When KRbLaYTeS3 (space group Pm) is calculated with r2SCAN+rVV10 (remark: doubtful), the conduction-band effective mass is 0.57 m_e.
We ran hybrid DFT (HSE06) on ordered Ba$_{0.5}$Ca$_{0.5}$Sr$_{2}$InO (space group I4/mmm) and found that its mean density of states in a window of roughly ±0.2 eV centred on E$_{F}$ is 0.521 states/eV per atom.
We ran OFR2 on NaH3N3C3O3Cl (space group R3m) and found that its calculated E$_{gap}$ is 4.8 eV.
We ran PET-MAD-S 1.6 (machine-learned potential) on Ba$_{2}$Mg (space group I4/mmm) and found that its bulk modulus B$_{0}$ is 12 GPa.
We ran DFT (r2SCAN) on In$_{2}$O$_{3}$ (space group R$\bar{3}$) (remark: without LO-TO splitting) and found that its top zone-centre optical mode is 611 cm-1. In the lab, In2O3 (Ia-3) shows a highest zone-centre phonon of 636 cm⁻¹ (at 10 K, by Raman spectroscopy, on a single crystal).
When SSeTeZn$_{3}$ (space group Cm) (+2.25% shear, axes [001] and [010]) is calculated with CHGNet 0.3.0 (machine-learned potential), the E$_{strain}$ is 0.744 meV atom⁻¹ and the shear stress is 0.376 GPa.
When Sr$_{2}$ScTaO$_{6}$ (space group P4/mmm) is calculated with SOGGA, the bulk modulus B$_{0}$ is 165 GPa.
We ran DFT (r2SCAN) on K2SeCl4 (space group I4/mmm) (remark: doubtful) and found that its hole effective mass m$_{h}$* harmonically averaged over directions is 5.676 m_e.
We ran hybrid DFT (HSE06) on Hf$_{6}$NiGe$_{2}$ (space group P$\bar{6}$2m) (-1% [0001] uniaxial strain) and found that its calculated E$_{gap}$ is 0.0 eV.
We ran DFT (PBEsol) on YZrAl$_{4}$ (space group F$\bar{4}$3m) and found that its volume is 19 Å3/atom.
We ran SOGGA on In$_{3}$V$_{2}$NiSe$_{6}$ (space group P$\bar{6}$2m) and found that its volume is 21 Å3/atom.
When ordered In$_{0.75}$Ga$_{0.25}$P$_{0.25}$Sb$_{0.75}$ (space group R3m) (pressure: 0.5 GPa) is calculated with DFT (PBEsol) (remark: without LO-TO splitting), the top zone-centre optical mode is 299 cm-1.
When Ca$_{2}$CdBi$_{2}$ (space group Cmc2$_{1}$) is calculated with HSE12s, the conduction-band effective mass is 0.04 m_e.
We ran DFT (r2SCAN) on Na$_{2}$ScCl$_{5}$ (space group P4/mmm) (remark: doubtful) and found that its conduction-band effective mass is 2.91 m_e.
We ran hybrid DFT (HSE06) on Pb$_{4}$CdSTe$_{4}$ (space group R$\bar{3}$m) (+3% [1$\bar{1}$00] uniaxial strain) and found that its calculated E$_{gap}$ is 0.9 eV.
We ran DFT (r2SCAN) on Lu$_{3}$FeSb (space group Pm$\bar{3}$m) and found that its calculated E$_{gap}$ is 0.0 eV.